When an O(N) center in rock-salt zirconium nitride (substitution level 1/16) is calculated with DFT-r2SCAN, the unit-cell edge length a is 4.590 angstrom, the average bond length at the dopant site (6 nearest neighbors) is 2.390 angstrom and the change in cell volume per atom is 0.169 %.

We ran RPBE on the (110) surface of zinc-blende GaP (F-43m) (3.8 Å film) and found that its electron affinity χ is 3.45 eV. Experimentally, it has an electron affinity of 3.45 eV (single crystal, (110) face, cleaved surface, approximate preliminary value, photoemission).

When a S(Cl) center in tetragonal Sr2H2ClBr (P4mm) (substitution level 1/4) is calculated with DFT-PBEsol, the theoretical largest energy gap near the Fermi level is 2.702 eV and the theoretical HOMO-LUMO gap is 0.000 eV.

We ran DFT-PBE on the (001) surface of Cu3Al2 (C2/m) (12.9 Å film) and found that its surface energy per unit area is 1.37 J/m2.

When the (110) facet of CsCl-type iron rhodium (4.3 Å slab) is calculated with optB88-vdW, the mean density of states in a window of roughly ±0.2 eV centred on EF is 0.819 states/eV per atom, the spin polarisation in the vicinity of the Fermi level is -50.79 % and the maximum atom-resolved spin moment is 3.261 Bohr magnetons.

When InGe29Si6 (P31m) is calculated with WC, the theoretical HOMO-LUMO gap is 0.000 eV.

When monoclinic NiCu4Al5 (Cm) is calculated with DFT-PBE, the volume is 13.9 Å³ per atom.

We ran DFT-PBE on a slab model of the (110) surface of YCu (around 7 angstroms thick, outermost yttrium swapped out for zinc) and found that its avg. NN distance rNN is 2.706 angstrom, its vertical height h between the lowest and highest atoms is 4.402 angstrom and its distance from a substituent to the closest unsubstituted atom of the slab is 2.606 angstrom.

When a slab model of the (11-20) surface of lithium thiogallate (thickness ≈ 8 Å, indices referred to the ordered cell) is calculated with DFT-PBEsol, the unit-cell edge length a is 6.429 angstrom, the lattice constant b is 6.566 angstrom, the avg. NN distance rNN is 2.230 angstrom and the vertical height h between the lowest and highest atoms is 6.540 angstrom.

We ran PBE+D3(BJ) on Cd6SSe5 (Cm) and found that its theoretical largest energy gap near the Fermi level is 0.524 eV and its theoretical HOMO-LUMO gap is 0.524 eV.

When the (11-20) surface of Co2NiSi6 (P-3m1) (3.8 Å film) is calculated with DFT-PBE, the vacuum work function is 4.68 eV.

When a two-dimensional structure of CdCl2-type cobalt chloride (R-3m) (2-layer-thick film) is calculated with LAK, the maximum atom-resolved spin moment is 2.667 Bohr magnetons.

We ran AM05 on InAlO3 (C2/m) (remark: doubtful) and found that its hole effective mass mh* harmonically averaged over directions is 0.818 m_e.

We ran DFT-HSE06 on the (100) facet of tetragonal ZrGeTe (P4/nmm) (11.6 Å slab) and found that its theoretical energy gap is 0.17 eV. Experiment gives bulk ZrGeTe (tetragonal ZrSiS-type (PbFCl-type), P4/nmm) a band gap of 0 eV (metallic, no gap).

When the (100) facet of orthorhombic GeSc2Se2Te2 (Imm2) (8.3 Å slab) is calculated with DFT-HSE06, the theoretical lowest direct band-gap energy E_dir is 0.993 eV.

We ran DFT-r2SCAN on the (100) facet of tetragonal AgCuIn4 (I422) (10.2 Å slab) and found that its surface energy per unit area is 0.59 J/m2.